DFT results

HSE06@PBE predicts that a 2D form of ordered In0.75Ga0.25Se0.75S0.25 (+2.4% in-plane biaxial strain) has a computed direct band gap of 1.840 eV. revPBE predicts that FeSbAs (space group Pmn21, no. 31) (ε_biax = +1% in the (001) plane) (remark: doubtful: the gap is so narrow that the bands may be crossed or inverted) has a computed direct band gap of 0.288 eV. PBE+D3 predicts that CaMgAsI (space group Pmm2) (+1% biaxial strain in the (001) plane) has a computed direct band gap of 1.362 eV. Measurements on Mg0.5Zn0.5O (alloy, P63mc) find a band gap of 4.5 eV (film). hybrid DFT (HSE06) predicts that ordered Mg0.5Zn0.5O (space group R-3m, no. 166) has a computed direct band gap of 4.112 eV. Measurements on HfO2 (phase not stated) find a smallest direct gap of 5.9 eV. hybrid DFT (HSE06) predicts that HfO2 (space group P42/nmc) has a computed direct band gap of 6.500 eV. DFT (LDA) gives the strontium hafnium tin oxide Sr3HfSnO7 (space group I4mm, no. 107) a computed direct band gap of 3.371 eV. HSE06@PBE gives ordered Ge0.5Si0.5O2 (space group P-421m, no. 113) (ε_biax = +2.4% in the (100) plane) a computed direct band gap of 4.383 eV. hybrid DFT (HSE06) predicts that wurtzite Si0.5Ge0.5 has a computed direct band gap of 1.061 eV. In experiments on unstrained BaSnO3 (cubic perovskite, Pm-3m), the smallest direct gap is 3.1 eV (single crystal, optical transmission). hybrid DFT (HSE06) gives cubic BaSnO3 (space group Pm-3m, no. 221) (+1.5% uniaxial strain parallel to [110]) a computed direct band gap of 2.865 eV. GW (G0W0@PBE) predicts that ordered Ge0.25Si0.75 (space group P3m1, no. 156) (ε_biax = -2.4% in the (0001) plane) has a computed direct band gap of 1.607 eV. PBE+D3 predicts that Mg3Zn5S4Se4 (space group Pm) (+1.5% uniaxial strain along [010], other dimensions held) has a computed direct band gap of 1.863 eV. HSE06@PBE predicts that Rb2Mg2SbBi (space group P4mm, no. 99) (under uniaxial strain of +2% in the [001] direction, other dimensions fixed) has a computed direct band gap of 1.154 eV.